[PBEsol] normal spinel Mg2TiO4 (remark: without LO-TO splitting): maximum zone-center phonon frequency (no LO-TO splitting) = 768 1/cm [measured: Mg2TiO4 (alloy, Fd-3m): highest zone-centre phonon 728 cm⁻¹ (Raman spectroscopy)]
[PBEsol] LiIO3 (space group P63) (remark: without LO-TO splitting): maximum zone-center phonon frequency (no LO-TO splitting) = 777 1/cm [measured: highest zone-centre phonon 848 cm⁻¹ (single crystal, E1 polar mode, Raman)]